DFT results

[r2SCAN] MoWSe4, sheet: ionization potential = 5.43 eV
[PET-OMat-S (machine-learned potential)] Sn2Si4C5Ge (Pm): mean atomic volume = 13.8 Å^3/atom
[PET-OMat-S (machine-learned potential)] Sn3Si7 (R3m), -2.4% biaxial strain in the (0001) plane: lowest ω_opt(Γ) (< 0 if imaginary) = 44.43 cm-1
[LAK] Zn2SSe (P3m1): effective mass of electrons = 0.19 m_0
[rev-vdW-DF2] 1T-TiSe2 (P-3m1), -1.6% biaxial strain in the (0001) plane: mean atomic volume = 20.9 Å^3/atom [experimental value: unstrained TiSe2 (P-3m1): volume = 21.60 Å³/atom (diffraction)]
[optB88-vdW] zinc blende TaN (remark: without LO-TO splitting): ω_max(Γ) = 362 cm-1
[GFN1-xTB (tight binding)] rock salt PbSe, -1.6% biaxial strain in the (001) plane: strain energy per atom = 12.49 meV atom⁻¹, mean in-plane stress σ_∥ (positive = tensile) = -5.020 GPa
[LDA+SOC] Al3N2Sb (P3m1): electronic density of states near the Fermi level (within about 0.2 eV) = 0.202 states/eV per atom
[SCAN] CSiO4 (P21) (remark: doubtful: it includes the strain energy of another functional's geometry): formation energy from the elements = -1.98 eV atom⁻¹
[PBEsol] Na3Hg (Fm-3m), at 4.5 GPa: unit-cell edge length a = 7.100 Å, ρ_calc = 5.003 g/cm³, average nearest-neighbor distance = 3.074 Å, shortest center-to-vertex distance in the Na coordination polyhedron = 3.074 Å, longest Na–X distance (X = first-shell neighbor) = 3.074 Å, volumetric strain = -18.02 % [experimental value: Na3Hg (α, Na3As type, P63/mmc) at ambient pressure: density = 3.56 g/cm³ (307 K, X-ray density from lattice parameters)]
[GFN1-xTB (tight binding)] Ti2SSe3 (P3m1), on the lattice of Mo2SSe3 (remark: doubtful: it relaxed to a cell whose proportions differ from the given one's by over 8%): computed minimum vertical band gap = 0.293 eV
[LDA] ZrTiN2 (P-6m2): electronic density of states near the Fermi level (within about 0.2 eV) = 0.264 states/eV per atom
[PET-OMAD-S+D3(BJ) (machine-learned potential)] Al4TeSeS2 (P3m1) (remark: without LO-TO splitting): ω_max(Γ) = 469 cm-1
[PBE] Ti2Ir3Pt3B2 (P4mm), at 6 GPa: electronic density of states near the Fermi level (within about 0.2 eV) = 0.501 states/eV per atom
[r²SCAN+D3(BJ)-ATM] In3AlP4 (P-43m), +2.4% biaxial strain in the (001) plane: m_h* (harmonic average over directions) = 0.253 m_0, strain energy per atom = 8.503 meV atom⁻¹, mean in-plane stress σ_∥ (positive = tensile) = 2.306 GPa
[PBEsol] Mg2AlTaO6 (P4/mmm): computed band gap = 1.69 eV
[PBE] Li2MnCl4 (Fmmm) (remark: doubtful): effective mass of electrons = 7.47 m_0
[PBEsol] TaNb3P4 (C2), +1.5% uniaxial strain along [100]: mean atomic volume = 15.6 Å^3/atom
[EAM (force field)] Ti (P6/mmm), -0.8% biaxial strain in the (11-20) plane: lowest ω_opt(Γ) (< 0 if imaginary) = -96.49 cm-1
[PBE] Ge6SnSe7 (I4/mmm): formation energy from the elements = -0.23 eV atom⁻¹
[PBE] AlB3Sb4 (P-6m2) (remark: doubtful: it includes the strain energy of another functional's geometry): formation energy from the elements = 0.98 eV atom⁻¹
[revPBE] HfO2 (Pbcn): mean atomic volume = 12.6 Å^3/atom [experimental value: HfO2 (P21/c): volume = 11.53 Å³/atom (diffraction)]
[LDA] Ca5ZnO6 (P-3m1) (remark: without LO-TO splitting): ω_max(Γ) = 571 cm-1
[PBE+D3(BJ)] AlBNP (P-6m2), +1% biaxial strain in the (0001) plane: (0001) out-of-plane strain = -0.023 %
[LDA] Mg2AsCl (R3m), +3% biaxial strain in the (0001) plane: mean atomic volume = 24.8 Å^3/atom
[PBE] zinc-blende InP (F-43m): computed band gap = 0.42 eV [experimental value: band gap = 1.35 eV (sphalerite, at Γ)]
[PBE] Li2ZnOSe (P4/mmm), +1.2% uniaxial strain along [100] (remark: without LO-TO splitting): ω_max(Γ) = 495 cm-1
[SevenNet-l3i5 (machine-learned potential)] Mg3ZnO4 (Pm-3m): mean atomic volume = 9.8 Å^3/atom
[PBEsol] L12 Pt3Sn (Pm-3m): lowest ω_opt(Γ) (< 0 if imaginary) = 91.47 cm-1
[AM05] WMoCo6 (P-6m2): net magnetic moment μ = 0.18 Bohr magnetons per atom
[PBE+D2] Bi2Te3-type In2Te3, -1.2% biaxial strain in the (0001) plane: computed band gap = 0.00 eV [experimental value: unstrained In2Te3 (high-temperature, sphalerite, F-43m): band gap = 1.04 eV (298 K)]
[r2SCAN] MgZnHgTe3 (Imm2), +1% biaxial strain in the (001) plane: longest Hg–X distance (X = first-shell neighbor) = 2.844 Å, (001) out-of-plane strain = -1.284 %